Crystal  Space group  Case  Theory  Remark  Result  experiment
B1 BaSe  -  under 1 GPa  PW91  -  volume 36.0 Å³ per atom  BaSe (Fm-3m) at ambient pressure: volume 35.94 Å³/atom (diffraction)
InAlGaP3  Cm  -  PBE  -  mean distance from the P site to its 4 nearest neighbours 2.450 Å  -
ordered Sn0.25Si0.75  R3m, no. 160  under uniaxial strain of +0.5% in the [11-20] direction  GFN1-xTB (tight binding)  without LO-TO splitting  highest zone-center phonon frequency 457 cm⁻¹  -
Rb3MgNi2F9  P6_3/mmc, no. 194  -  PBE+U  -  lattice constant a 5.916 Å; lattice constant c 14.48 Å  -
TiSn2S6  -  ultrathin sheet  PBE  -  lattice constant a 3.605 Å; lattice constant b 18.99 Å; mean distance to the nearest neighbour 2.516 Å; height between the outermost atoms 2.973 Å; shortest distance from Ti to its first shell of neighbours 2.467 Å; longest distance from Ti to its first shell of neighbours 2.492 Å  -
ordered Hf0.5Zr0.5  P-6m2, no. 187  -  r²SCAN  without LO-TO splitting  highest zone-center phonon frequency 121 cm⁻¹  -
HfC  Fm-3m, no. 225  in the NbC lattice  MACE-MPA-0 (machine-learned potential)  -  shear modulus (Hill average) 252.9 GPa; Young's modulus (Hill average) 621.9 GPa; elastic constant C11 789.6 GPa; elastic constant C12 180.1 GPa; elastic constant C44 223.2 GPa  unstrained HfC (B1 NaCl, Fm-3m): C12 114 GPa (298 K), C44 180 GPa (298 K); unstrained HfC (Fm-3m): shear modulus 193 GPa (polycrystal, 298 K, C/Hf 0.967, adjusted to zero porosity), Young's modulus 400 GPa (293 K), C11 500 GPa
LiSnO3  P4mm, no. 99  -  PBE  -  density of states within about 0.2 eV of the Fermi level 0.697 states/eV per atom  -